Calculated properties

[r2SCAN meta-GGA] La2 Te1 Tl1 in Cmcm: energy of formation = -1.21 eV/atom
[GGA-PBEsol] Ag1 In2 Li1 Se4 in I-4: energy of formation = -0.61 eV/atom
[GGA-PBEsol] Cd4SSe2Te in Amm2: energy of formation = -0.52 eV/atom
[r²SCAN+SOC] Hf1 N3 Sc2 in Immm: energy of formation = -2.18 eV/atom
[GGA-PBEsol] C1 Ga2 Ti6 in P4/mmm: energy of formation = -0.53 eV/atom
[r²SCAN+rVV10] Ta2GeC in R3m: energy of formation = -0.55 eV/atom
[SevenNet-l3i5 (machine-learned potential)] ordered AuSn0.75Ge0.25As in P1: energy of formation = -0.06 eV/atom
[GGA-PBEsol] Pb1 Se1 Sn1 Te3 Zn2 in Pm: energy of formation = -0.32 eV/atom
[DFT-LDA] Ge1 Pb3 S4 in R-3m: energy of formation = -0.62 eV/atom
[r²SCAN+rVV10+SOC] Ca2 Ir3 La2 Ru1 Sn4 in Fmm2: energy of formation = -0.63 eV/atom
[BEEF-vdW] Al1 C1 Ta1 Ti1 in P63mc: energy of formation = -0.68 eV/atom
[GGA-PBEsol] 3C-GaP: energy of formation = -0.41 eV/atom; vs expt.: formation enthalpy = -100 kJ/mol (298 K, thermochemical tables)